Computed values

Sc₂GaAlO₆ in R3, #146 was studied in r²SCAN, where its volume equals 10.4 Å³/atom.
ZrPtSi in Pnma, #62 ((001) biaxial strain, ε = -3%) was studied in GGA-PBEsol, where its volume equals 15.5 Å³/atom. When unstrained ZrPtSi (Pnma) is measured, the volume is 16.17 Å³/atom (295 K, diffraction).
Within PW91, rock-salt ZnTe in Fm3̄m, #225 is found to have a volume of 23.9 Å³/atom. In experiments on ZnTe (F-43m), the volume is 28.08 Å³/atom (diffraction).
Within r2SCAN+rVV10, Ga₂B₂N₃As in Pmm2, #25 is found to have a volume of 14.2 Å³/atom.